compound, space group, method, result, lab value
trigonal SrZrPd2Sb2, "P-3m1, #164", DFT-r2SCAN, mean Bader charge (Sr) 1.41 e; mean Bader charge (Zr) 1.68 e; mean Bader charge (Pd) -0.83 e; mean Bader charge (Sb) -0.72 e, -
Pd5Ge, C2/m, DFT-r2SCAN, "electrons per atom (filled shells, Pd 4d) 9.3; band centre from the Fermi level (filled shells, Pd 4d) -2.68 eV; electrons per atom (filled shells, Ge 4s) 1.4; band centre from the Fermi level (filled shells, Ge 4s) -9.39 eV; electrons per atom (filled shells, Ge 4p) 2.6; band centre from the Fermi level (filled shells, Ge 4p) -4.40 eV", -
cubic CaZrF6, "Fm-3m, #225", r²SCAN+SOC, r2SCAN gap with the coupling 7.66 eV, -
monoclinic Zr2Fe5SiB2, "Pm, #6", DFT-r2SCAN, magnetisation 0.28 T; spin polarisation at Fermi level -45 %, -
orthorhombic Rb2KHgF5, "Immm, #71", r²SCAN shifted to the HSE06 gap, refractive index at long wavelengths 1.49; electronic permittivity 2.21; refractive index at 589 nm 1.50; birefringence at long wavelengths 0.028; birefringence at 589 nm 0.032; Abbe number 49, -
orthorhombic ZrRu4Si2, "Pnma, #62", DFT-HSE06, calculated band gap 0.1 eV, -
tetragonal Ru2Be3, "P4/mbm, #127", DFT-r2SCAN, sunlight absorbed by an opaque piece 46 %; daylight through a 10 nm film 24 %; width of hyperbolic range 0.00 eV; mean interband ε2 from 800 to 2500 nm 30, -
La2Pd4In3, Cmce, DFT-r2SCAN, formation energy -0.8 eV per atom, -
tetragonal Ba2Ag3Zn4Al, "P-4m2, #115", DFT-r2SCAN, bulk modulus 50 GPa, -
hexagonal MgNi4B, "P6/mmm, #191", DFT-r2SCAN, interband ε2 (0.5 eV) 89; interband ε2 (0.75 eV) 49; interband ε2 (1 eV) 46; interband ε2 (1.25 eV) 30; interband ε2 (1.5 eV) 22; interband ε2 (2 eV) 18, -
orthorhombic AlAsS4, "I222, #23", r²SCAN+rVV10, gap slope with pressure -191 meV/GPa; calculated gap slope with log volume 2.16 eV; calculated least direct gap slope with log volume 0.47 eV; hydrostatic bulk modulus 11.3 GPa, -
Ba3SiAs4, Pnma, r²SCAN+rVV10, "electrons per atom (filled shells, Ba 5p) 6.0; band centre from the valence band top (filled shells, Ba 5p) -13.03 eV; electrons per atom (filled shells, Si 3p) 2.5; electrons per atom (filled shells, As 4s) 1.7; band centre from the valence band top (filled shells, As 4s) -9.73 eV; electrons per atom (filled shells, As 4p) 4.3", -
rhombohedral Ca2AcBiO6, "R3, #146", DFT-r2SCAN, mean Bader charge (Ca) 1.59 e; mean Bader charge (Bi) 2.54 e; mean Bader charge (Ac) 2.27 e; mean Bader charge (O) -1.33 e, -
tetragonal GdBi2O4Cl, "P4/mmm, #123", DFT-HSE06, calculated band gap 2.4 eV, "band gap = 2.34 eV (powder, diffuse reflectance)"
tetragonal Sc4TiAs5, "I4/m, #87", DFT-r2SCAN, quadrupole coupling size (Ti) 10.3 MHz; highest NQR line (Ti) 2.22 MHz, -
AuGeTe, Pca21, DFT-r2SCAN, mean Bader charge (Au) -0.46 e; mean Bader charge (Ge) 0.53 e; mean Bader charge (Te) -0.08 e, -
orthorhombic Ba2MnAlTe5, "Cmc21, #36", DFT-HSE06, calculated band gap 0.0 eV, -
Hg2GePo4, I-4, r²SCAN+rVV10, mean Bader basin volume (Hg) 31.4 Å³; mean Bader basin volume (Ge) 23.8 Å³; mean Bader basin volume (Po) 39.9 Å³, -
trigonal Mg3AgZn8, "P3m1, #156", DFT-r2SCAN, states at the Fermi level per eV per atom of its element (Ag 4d) 0.035; states at the Fermi level per eV per atom of its element (Zn 3d) 0.006, -
MnCo2Pt8, C2/m, DFT-r2SCAN, states at the Fermi level 0.70 per eV per atom, -
rhombohedral TlLuS2, "R-3m, #166", DFT-r2SCAN, field gradient Vzz (S) 1.03 ×10²¹ V/m²; field gradient's asymmetry (S) 0.00; quadrupole coupling size (S) 1.73 MHz; highest NQR line (S) 0.867 MHz, -
orthorhombic RhPt6Ge, "Fmmm, #69", DFT-r2SCAN, mean Bader charge (Rh) 0.15 e; mean Bader charge (Pt) -0.15 e; mean Bader charge (Ge) 0.76 e, -
trigonal Cs2ZrF6, "P-3m1, #164", DFT-r2SCAN, bulk over shear modulus 2.04; longitudinal sound speed 3.05 km/s; transverse sound speed 1.66 km/s; mean sound speed 1.85 km/s; Debye temperature 205 K; minimum lattice thermal conductivity 0.49 W/(m K), -
orthorhombic LaMgRh, "Pnma, #62", DFT-r2SCAN, interband ε2 (3 eV) 15; interband ε2 (5 eV) 5.9, -
triclinic C21H34O4SSi, "P1, #1", r²SCAN+rVV10, "electrons per atom (filled shells, H 1s) 0.7; band centre from the valence band top (filled shells, H 1s) -4.78 eV; electrons per atom (filled shells, Si 3p) 1.6; band centre from the valence band top (filled shells, Si 3p) -3.58 eV; electrons per atom (filled shells, C 2p) 3.1; band centre from the valence band top (filled shells, C 2p) -3.93 eV", -
orthorhombic TaNb12Pt3, "Pmmm, #47", DFT-r2SCAN, states at the Fermi level 0.94 per eV per atom, -
Rb3AcSb2O6, P-3m1, DFT-r2SCAN, formation energy -2.1 eV per atom, -
LiSbS2, R-3, r²SCAN shifted to the HSE06 gap, calculated onset above band gap 0.42 eV; onset of direct absorption at 10 per μm 2.79 eV; direct absorption at 589 nm 0.00 per μm; efficiency of an ideal solar cell 0.5 μm thick by direct absorption 11.9 %, -
SrGa4Sn2, C2/c, DFT-r2SCAN, reflectance (450 nm) 67 %; reflectance (550 nm) 68 %; reflectance (633 nm) 69 %; reflectance (650 nm) 69 %, -
Cr2Ti7O17, P-1, r²SCAN+U, distance to the next valence band of its spin 0.24 eV, -
TbAgTe2, P-421m, r²SCAN+rVV10, bulk over shear modulus 2.03; longitudinal sound speed 3.26 km/s; transverse sound speed 1.78 km/s; mean sound speed 1.98 km/s; Debye temperature 191 K; minimum lattice thermal conductivity 0.40 W/(m K), -
alpha2-Au3Zn, -, DFT-r2SCAN, elastic constant (C11) 189 GPa; elastic constant (C12) 131 GPa; elastic constant (C13) 130 GPa; elastic constant (C22) 183 GPa; elastic constant (C23) 113 GPa; elastic constant (C33) 186 GPa, -